DFT results

Au2Zn (space group C2/m, No. 12) by DFT-HSE06 => DOS near EF (about ±0.4 eV) 0.232 states/eV per atom
TaVSi2P2 (space group P4mm) by LAK => DOS near EF (about ±0.4 eV) 0.215 states/eV per atom
ZrTi2O (space group Cmmm, No. 65) by DFT-HSE06 => DOS near EF (about ±0.4 eV) 0.400 states/eV per atom
TaCo5 (space group Cmmm) by DFT-PBEsol => DOS near EF (about ±0.4 eV) 1.123 states/eV per atom, near-EF spin polarization -32.78 %, largest local spin magnetic moment μ_spin 1.236 Bohr magnetons
Co8Al3C (space group P422, No. 89) by DFT (LDA) => DOS near EF (about ±0.4 eV) 1.268 states/eV per atom, near-EF spin polarization -50.41 %, largest local spin magnetic moment μ_spin 0.952 Bohr magnetons
Sn2Pb9Si (space group P3m1, No. 156) by HISS => DOS near EF (about ±0.4 eV) 0.168 states/eV per atom
1T-TiTe2 (space group P-3m1) by r2SCAN+rVV10 => DOS near EF (about ±0.4 eV) 0.464 states/eV per atom
CaCdGa3 (space group F222, No. 22) by DFT-PBEsol => DOS near EF (about ±0.4 eV) 0.236 states/eV per atom
Zr2CO (space group P4mm) by SCAN => DOS near EF (about ±0.4 eV) 0.301 states/eV per atom
Zr6AuSn (space group Pm-3) by DFT-r2SCAN => DOS near EF (about ±0.4 eV) 0.794 states/eV per atom
Si5C (space group Imm2, No. 44) by revTPSS => DOS near EF (about ±0.4 eV) 0.081 states/eV per atom
TaTiN2 (space group P31m, No. 157) by HISS => DOS near EF (about ±0.4 eV) 0.245 states/eV per atom
HfTa2Pt2S10 (space group C2/m, No. 12), biaxially strained by -0.75% in the (100) plane by rVV10 => DOS near EF (about ±0.4 eV) 0.310 states/eV per atom, energy relative to the unstrained structure 0.818 meV/atom, direction-averaged in-plane stress σip (positive for tension) -0.907 GPa
strontium molybdate(IV) (space group C2/m, No. 12) by DFT-PBEsol => DOS near EF (about ±0.4 eV) 0.369 states/eV per atom
V5Pt (space group P-1) by DFT (LDA) => DOS near EF (about ±0.4 eV) 0.895 states/eV per atom
La6As3PSe2 (space group C2, No. 5) by DFT-r2SCAN => DOS near EF (about ±0.4 eV) 0.341 states/eV per atom, maximum zone-centre phonon frequency ω_max of the modelled cell 234.7 1/cm, mixing energy relative to La3As2Se and La3P2Se in the Immm structure 0.957 meV/atom
TaTiW8 (space group P-1, No. 2) by LAK => DOS near EF (about ±0.4 eV) 0.487 states/eV per atom
bcc lithium by DFT-r2SCAN => DOS near EF (about ±0.4 eV) 0.446 states/eV per atom, intraband plasma frequency ωp (isotropic average) 6.952 eV, ⟨ρλ⟩ (orientational average) 9.691 10⁻¹⁶ Ω m²; vs measured: plasma energy 6.4 eV (Drude fit to optical data)
Hf2SnSe5Te (space group Cm) by DFT (LDA) => DOS near EF (about ±0.4 eV) 0.229 states/eV per atom
La3Hf2ScGa6 (space group Cmmm) by BLYP => DOS near EF (about ±0.4 eV) 0.788 states/eV per atom
Hf6Mo3TlIn2 (space group Cmmm, No. 65) by AM05 => DOS near EF (about ±0.4 eV) 0.574 states/eV per atom
NaLi5 (space group P-62m, No. 189) by DFT (LDA) => DOS near EF (about ±0.4 eV) 0.467 states/eV per atom, maximum zone-centre phonon frequency ω_max of the modelled cell 289.1 1/cm, mixing energy relative to Na and Li in the P63/mmc structure 29.44 meV/atom
LaCoNiAs2 (space group F222, No. 22) by DFT-r2SCAN (remark: doubtful: it relaxed to a cell whose proportions differ from the given one's by over 8%) => DOS near EF (about ±0.4 eV) 0.492 states/eV per atom, near-EF spin polarization -6.97 %, largest local spin magnetic moment μ_spin 1.399 Bohr magnetons
TiTa2AlC2 (space group P63/mmc) by DFT (LDA) => DOS near EF (about ±0.4 eV) 0.287 states/eV per atom
FeIr3 (space group P63/mmc, No. 194) by DFT-PBEsol (remark: not the ground state) => DOS near EF (about ±0.4 eV) 1.173 states/eV per atom, near-EF spin polarization 32.27 %, maximum zone-centre phonon frequency ω_max of the modelled cell 231.8 1/cm, largest local spin magnetic moment μ_spin 2.349 Bohr magnetons
Pd3Ge (space group I4/mcm, No. 140) by HISS => DOS near EF (about ±0.4 eV) 0.174 states/eV per atom
La2CdO2 (space group Fmmm, No. 69) by DFT-PBEsol => DOS near EF (about ±0.4 eV) 0.594 states/eV per atom
Mg2Sc4Pd3Zn3 (space group Imm2, No. 44) by r2SCAN+SOC => DOS near EF (about ±0.4 eV) 0.545 states/eV per atom
As5P3 (space group P3m1, No. 156) by r2SCAN+D3(BJ) => DOS near EF (about ±0.4 eV) 0.124 states/eV per atom, maximum zone-centre phonon frequency ω_max of the modelled cell 407.1 1/cm, mixing energy relative to P and As in the P-3m1 structure 32.17 meV/atom
Ti5NbCN5 (space group P3m1) by vdW-DF2 => DOS near EF (about ±0.4 eV) 0.466 states/eV per atom
Ca4Ag3AuP4 (space group Imm2) by DFT-PBEsol => DOS near EF (about ±0.4 eV) 0.189 states/eV per atom
Zn4TeSeCl4 (space group C2/m, No. 12) by r2SCAN+D3(BJ) => DOS near EF (about ±0.4 eV) 0.073 states/eV per atom